{"compound": "α-Al4SiC4", "system": "-0.75% biaxial strain in the (0001) plane", "method": "DFT-PBEsol", "cell volume per atom [Å3/atom]": 11.1, "observed": "unstrained Al4SiC4 (P63mc): volume = 11.20 Å³/atom (298 K, diffraction)"}
{"compound": "SrZnC2O6", "space_group": "R-3", "method": "DFT-PBEsol", "elastic tensor component C13 [GPa]": 65.51, "elastic tensor component C33 [GPa]": 98.67, "elastic tensor component C44 [GPa]": 30.94, "VRH Poisson's ratio": 0.349, "isotropic aggregate VP [km/s]": 5.844, "transverse elastic wave velocity in the polycrystal [km/s]": 2.813}
{"compound": "δ′-NbN", "method": "revTPSS", "electronic density of states near the Fermi level (within about 0.2 eV) [states/eV per atom]": 0.208, "Fermi-surface average of vF [10⁵ m/s]": 4.357}
{"compound": "MgScNO", "space_group": "P4/mmm", "system": "+2.4% uniaxial strain along [001]", "method": "PBEsol on HSE06 bands+SOC", "remark": "doubtful", "electron mobility (directional average, 300 K) [cm²/(V s)]": 479.1, "μe along the stress axis at 300 K [cm²/(V s)]": 36.89, "hole mobility along the stress direction at 300 K [cm²/(V s)]": 30.96}
{"compound": "Cu2AlBSe4", "space_group": "I-4", "method": "DFT-r2SCAN", "crystal density [g/cc]": 5.196, "average nearest-neighbor distance [Å]": 2.208, "a-axis length [Å]": 5.424, "c [Å]": 10.44, "avg. NN distance at the Al site (4 neighbors) [Å]": 2.400}
{"compound": "WNi2", "space_group": "P6/mmm", "method": "BEEF-vdW", "lowest optical phonon frequency at Γ (imaginary shown as negative) [cm⁻¹]": 85.48}
{"compound": "gamma-Si3N4", "system": "+5.4% shear strain between [001] and [110]", "method": "DFT (LDA)", "strain energy [meV/atom]": 25.46, "shearing stress (τ) [GPa]": 18.43}
{"compound": "Al7PAs5Sb", "space_group": "R3m", "system": "on the lattice of Ga7PAs5Sb", "method": "DFT-r2SCAN", "average nearest-neighbor distance [Å]": 2.447, "avg. NN distance at the Al site (4 neighbors) [Å]": 2.472}
{"compound": "Ba2MgInAl6", "space_group": "C222", "method": "BEEF-vdW", "theoretical bandgap energy [eV]": 0.00}
{"compound": "K2Li2Cd2Se3S", "space_group": "C2", "system": "on the lattice of Rb2Li2Cd2Se3S", "method": "DFT-PBEsol", "remark": "without LO-TO splitting", "highest phonon wavenumber at q = 0 (without LO–TO splitting) [cm⁻¹]": 341}
{"compound": "ScNbO4", "space_group": "C2/c", "method": "optPBE-vdW", "cell volume per atom [Å3/atom]": 11.3}
{"compound": "Cd3Se2Te", "space_group": "P3m1", "system": "+1.5% biaxial strain in the (0001) plane", "method": "WC", "strain energy [meV/atom]": 3.173, "⟨σ∥⟩ (tension positive) [GPa]": 1.094}